* YBi2SbS6 (Cm): PBE+D3(BJ) volume 24.9 A^3/atom
* AlB2-type yttrium diboride: rev-vdW-DF2 volume 12.0 A^3/atom; vs measured: volume = 12.12 Å³/atom (diffraction)
* Al2PAs (Cm): SevenNet-0 (machine-learned potential) volume 22.1 A^3/atom
* monoclinic Ir$_2$Co$_3$ (C2/m): SevenNet-0 (machine-learned potential) volume 12.5 A^3/atom
* cubic LaAlO3 (Pm-3m): SevenNet-0+D3(BJ) (machine-learned potential) volume 10.8 A^3/atom; vs measured: volume = 11.11 Å³/atom (diffraction)
* cubic elemental iron (Fm-3m): DFT (LDA) (remark: doubtful) volume 9.6 A^3/atom; vs measured: volume = 11.58 Å³/atom (diffraction)
* trigonal CdZnTe$_2$ (P3m1): bond-order (force field) volume 30.7 A^3/atom
* BaSrCaReS6 (I-4): DFT-PBE volume 24.6 A^3/atom
* cubic BaSrNiWO$_6$ (F-43m): DFT-r2SCAN volume 12.8 A^3/atom
* MgZnO2 (P3m1): DFT-PBE volume 12.3 A^3/atom
* monoclinic Sn$_3$SiO$_8$ (C2): DFT-PBEsol volume 12.9 A^3/atom
* orthorhombic Co$_2$PdPt$_3$Ni$_2$ (Amm2): DFT-PBEsol volume 12.8 A^3/atom